Computed values

| Compound | Symmetry | System | Functional | V/N [Å3/atom] | measured |
|---|---|---|---|---|---|
| delafossite CuLaO2 | R-3m | - | r2SCAN meta-GGA | 18.1 | volume = 18.10 Å³/atom (diffraction) |
| Li2Rb2SiO4 | P-1 | - | r2SCAN meta-GGA | 15.0 | - |
| V2Ba2NaKO8 | P-3m1 | - | r2SCAN meta-GGA | 16.1 | - |
| Co2CaGe2 | I4/mmm | spin-unpolarized | DFT (PBE) | 16.4 | - |
| C11H6O10 | P21/c | - | r2SCAN meta-GGA | 11.9 | - |
| Ga2Dy | P6/mmm | - | r2SCAN meta-GGA | 20.6 | volume = 20.70 Å³/atom (diffraction) |
| SnTe3O8 | Ia-3 | - | r2SCAN meta-GGA | 14.9 | volume = 14.42 Å³/atom (diffraction) |
| LuOI (lutetium oxide iodide) | P4/nmm | - | rev-vdW-DF2 | 22.7 | volume = 22.80 Å³/atom (293 K, diffraction) |
| ThTe2 (thorium ditelluride) | Immm | - | r2SCAN+rVV10 | 32.0 | - |
| SmF3 | Pnma | - | r2SCAN meta-GGA | 12.8 | volume = 13.00 Å³/atom (diffraction) |
| PdTlPbBi | Cmc21 | no spin | r2SCAN+rVV10 | 25.9 | - |
| AlBe4Ni | R-3m | - | r2SCAN meta-GGA | 9.1 | - |
| BeZnTe2 | Pmc21 | - | r2SCAN+rVV10 | 25.2 | - |
| Pd2YLu | Fm-3m | - | r2SCAN meta-GGA | 20.7 | - |
| CuErSb2 | P4/nmm | - | r2SCAN meta-GGA | 22.3 | - |
| ScCsO2 | P21/c | - | r2SCAN meta-GGA | 21.7 | - |
| Co4ScB4 | I41/acd | - | r2SCAN meta-GGA | 9.2 | - |
| C14 Ru2Sc | - | - | r2SCAN meta-GGA | 16.1 | - |
| PtIr3 | R-3m | - | r2SCAN meta-GGA | 14.5 | - |
| ZnYRbSe3 | Cmcm | - | r2SCAN meta-GGA | 28.9 | - |
| PtSr2Li | Fm-3m | - | r2SCAN meta-GGA | 27.1 | - |
| InNiLu2 | Cmcm | - | r2SCAN meta-GGA | 21.9 | - |
| Pd2CaGe2 | I4/mmm | - | r2SCAN+rVV10 | 18.5 | - |
| CdGeI | P-3m1 | - | r2SCAN+D4 | 31.7 | - |